Simulation summary

Crystal	Symmetry	Case	Method	Remark	Cell volume per atom [A^3/atom]	expt.
Mo1 N3 Zr2	#71	-	DFT (LDA)	-	10.9	-
O6 Sc1 Sn2 Ta1	#225	5 GPa	DFT-PBEsol	-	12.8	-
In2GaP3	P3m1	-	PET-OMAD-S (machine-learned potential)	-	23.6	-
TaV2 Laves phase	#227	-	PET-OMAD-S (machine-learned potential)	-	14.6	volume = 15.29 Å³/atom (diffraction)
As1 Se1	#225	-	DFT (LDA)	-	20.5	As1 Se1 (P21/c): volume = 26.63 Å³/atom (diffraction)
Pt1 W1	#51	biaxially strained by -1% in the (100) plane	DFT (LDA)	-	14.6	-
Bi1 Cl12 Cs4 Ta1	#166	-	MACE-MPA-0 (machine-learned potential)	doubtful: it relaxed to a cell whose proportions differ from the given one's by over 8%	40.8	-
Mo2 S5 Se1 W1	#156	-	PBE+D3(BJ)	-	17.6	-
Si1 Th1	#194	uniaxial strain ε = +1.5% along [0001]	DFT-r2SCAN	-	34.2	unstrained Si1 Th1 (Pnma): volume = 24.08 Å³/atom (diffraction)
ordered Mo0.5W0.5Se2	#164	-	PBE+D3(BJ)	-	19.8	-
Ba2BiTaO6	Fm-3m	-	PW91	-	16.4	-
Ca2ZnMoO6	I4/m	-	MACE-MPA-0 (machine-learned potential)	-	12.2	-